When NaBC$_3$ [Cmmm, no. 65] is calculated with DFT-r2SCAN, the volume per atom is 10 Å³ per atom. When Zr$_6$Ni$_{16}$Si$_7$ G-phase is calculated with DFT-r2SCAN, the volume per atom is 13 Å³ per atom. When scheelite-type scandium vanadate [I4$_1$/a, no. 88] is calculated with DFT-r2SCAN, the volume per atom is 10 Å³ per atom. Measurements on ScVO4 (I41/amd) find a volume of 11.79 Å³/atom (296 K, diffraction). We ran r2SCAN+rVV10 on thallium bismuth selenide [P$\bar{3}$m1, no. 164] and found that its volume per atom is 30 Å³ per atom. We ran DFT-r2SCAN on V$_2$BC [Cmcm, no. 63] and found that its volume per atom is 9 Å³ per atom. When trigonal Mg2Rh2IrBi [P-3m1, #164] is calculated with DFT-r2SCAN, the volume per atom is 16 Å³ per atom. We ran r2SCAN+U on Cs$_3$NiF$_6$ [C2/m, no. 12] and found that its volume per atom is 20 Å³ per atom. We ran DFT-r2SCAN on Pt$_2$BeAl [P2$_1$, no. 4] and found that its volume per atom is 13 Å³ per atom. We ran DFT-r2SCAN on tungsten(VI) oxide [P2$_1$/c, no. 14] and found that its volume per atom is 13 Å³ per atom. When WO3 (P4/nmm) is measured, the volume is 13.83 Å³/atom (diffraction). When KLi$_2$Bi [Fm$\bar{3}$m, no. 225] is calculated with DFT-PBE, the volume per atom is 25 Å³ per atom. When BaCaCdSb2 [Cmc21] is calculated with r2SCAN+rVV10, the volume per atom is 33 Å³ per atom. We ran DFT-PBE on Rb$_2$Pd [Fm$\bar{3}$m, no. 225] and found that its volume per atom is 46 Å³ per atom. We ran HSEsol on cubic rubidium hexabromotellurate and found that its volume per atom is 34 Å³ per atom. We ran r2SCAN+U on Ni$_2$Co$_2$O$_5$ [Cm, no. 8] and found that its volume per atom is 10 Å³ per atom. When (C$_2$H$_6$O)(Cl$_2$) [P2$_1$/m, no. 11] is calculated with r2SCAN+D4, the volume per atom is 12 Å³ per atom. We ran r2SCAN+U on MnMo$_5$O$_{12}$ [P$\bar{1}$, no. 2] and found that its volume per atom is 11 Å³ per atom. We ran DFT-r2SCAN on Zr$_3$CP [Cmcm, no. 63] and found that its volume per atom is 17 Å³ per atom. We ran r2SCAN+rVV10 on barium bromoiodide [Pnma, no. 62] and found that its volume per atom is 37 Å³ per atom. We ran DFT-r2SCAN on Sc$_3$Au$_4$Al$_2$ [Amm2, no. 38] and found that its volume per atom is 18 Å³ per atom. We ran DFT-r2SCAN on Gd2MnOs3 [P63/mmc] and found that its volume per atom is 18 Å³ per atom. When La$_2$Bi$_4$O$_6$Te$_3$ [C2/m, no. 12] is calculated with r2SCAN+rVV10, the volume per atom is 21 Å³ per atom. When cubic Cs2CeI6 [Fm-3m, #225] is calculated with DFT-PBE, the volume per atom is 51 Å³ per atom. When NaLuO2 [R-3m] is calculated with DFT-PBE, the volume per atom is 14 Å³ per atom. We ran DFT-r2SCAN on monoclinic potassium hexabromostannate and found that its volume per atom is 34 Å³ per atom.